| compound | symmetry | system | functional | remark | result | expt. |
|---|---|---|---|---|---|---|
| orthorhombic rubidium nickel telluride (Rb2NiTe2) | Immm, No. 71 | +4.5% shear strain between [100] and [010] | GGA-PBE | - | computed band gap 0.38 eV | - |
| monoclinic PbSi2N4 | Pm, No. 6 | - | GGA-PBEsol | doubtful | hole eff. mass (directional harmonic avg.) 2.229 m_0 | - |
| rhombohedral Mo-Fe-Al compound Mo3Fe3Al2 | R-3m, No. 166 | - | MACE-MPA-0 (machine-learned potential) | - | formation energy -0.08 eV per atom | - |
| cubic vanadium ruthenium germanide (V6RuGe) | Pm-3, No. 200 | - | MACE-MPA-0 (machine-learned potential) | without LO-TO splitting | maximum zone-center phonon frequency (no LO-TO splitting) 218 cm^-1 | - |
| HfTiNb2N4 | P2/m | - | GGA-PBE | - | V/N 10.7 Å^3/atom | - |
| orthorhombic TiSi3O8 | Cmmm, No. 65 | -2.4% biaxial strain in the (100) plane | LDA | - | computed direct band gap 1.881 eV | - |
| ZrI4 | P-43m | -2% biaxial strain in the (001) plane | LDA | - | computed direct band gap 2.461 eV | - |
| rhombohedral AuAgSSe | R3m, No. 160 | - | GGA-PBEsol | doubtful: it includes the strain energy of another functional's geometry | formation energy 0.14 eV per atom | - |
| MoSSe | - | isolated sheet, +1.5% biaxial strain in its plane | GFN1-xTB (tight binding) | - | computed direct band gap 1.214 eV | - |
| In2Ga5As7 | R3m | - | GFN1-xTB (tight binding) | without LO-TO splitting | maximum zone-center phonon frequency (no LO-TO splitting) 261 cm^-1 | - |
| monoclinic zirconium tantalum carbide (ZrTaC2) | P2/m, No. 10 | - | LAK | - | average DOS within approximately ±0.4 eV of the Fermi level 0.246 states/eV per atom | - |
| tetragonal InAgKCsCl6 | P4/nmm, No. 129 | - | PET-OMat-S (machine-learned potential) | - | V/N 30.5 Å^3/atom | - |
| orthorhombic lead zirconium titanium oxide (Pb3ZrTi2O9) | Cmm2, No. 35 | +2.4% uniaxial strain along [010] | GGA-PBE | - | strain energy per atom 3.109 meV per atom; uniaxial tensile stress (negative in compression) 2.997 GPa | - |
| cubic Hf4C3N | Pm-3m, No. 221 | +1.6% biaxial strain in the (001) plane | CHGNet 0.3.0 (machine-learned potential) | - | V/N 12.5 Å^3/atom | - |
| AlI3 | - | sheet, +1% biaxial strain in its plane | GGA-PBEsol | - | E_vac − E_VBM 6.28 eV | - |
| molybdenum rhenium sulfide (MoReS4) | - | isolated sheet | GGA-PBE | - | WF 4.46 eV | - |
| CsCl-type RbI | - | -2% biaxial strain in the (001) plane | GGA-PBEsol | - | V/N 39.9 Å^3/atom | unstrained RbI (Fm-3m): volume = 49.21 Å³/atom (diffraction) |
| ZrTiNTe2 | - | isolated sheet, +1.5% biaxial strain in its plane | GGA-PBE | - | average DOS within approximately ±0.2 eV of the Fermi level 0.391 states/eV per atom; strain energy per atom 6.127 meV per atom; average in-plane stress (tensile positive) 2.926 N/m | - |
| rhombohedral Nb2Ti3CN4 | R3m, No. 160 | -1% uniaxial strain along [0001] | GGA-PBEsol | - | V/N 9.9 Å^3/atom | - |
| tetragonal Ti2La3N3O4 | I-4m2, No. 119 | at 12 GPa | LDA | - | V/N 12.2 Å^3/atom | - |
| orthorhombic Co-Fe compound CoFe | Pmm2, No. 25 | -3% biaxial strain in the (001) plane, other dimensions held | GGA-PBEsol | doubtful | average DOS within approximately ±0.2 eV of the Fermi level 0.963 states/eV per atom; strain energy per atom 35.84 meV per atom | - |
| GaB3N2As2 | Amm2 | - | GGA-PBEsol | - | crystallographic density D_x 5.170 g/cm^3; mean nearest-neighbor separation 1.808 Å; lattice parameter a 3.165 Å; b 6.237 Å; c lattice constant 9.111 Å; average distance from the As site to its 4 nearest neighbors 2.084 Å | - |
| trigonal copper gallium oxide (CuGaO2) | P3m1, No. 156 | at 6 GPa | GGA-PBE | - | lattice parameter a 3.158 Å; c lattice constant 5.472 Å; crystallographic density D_x 5.806 g/cm^3; mean nearest-neighbor separation 1.899 Å; smallest first-neighbour distance of oxygen 1.814 Å; largest O–ligand distance in the first coordination shell 2.018 Å | CuGaO2 (R-3m) at ambient pressure: density = 6.034 g/cm³ (X-ray) |
| monoclinic platinum palladium cobalt silicide (PtPd2CoSi4) | Pm, No. 6 | - | MACE-MPA-0 (machine-learned potential) | - | formation energy -0.59 eV per atom | - |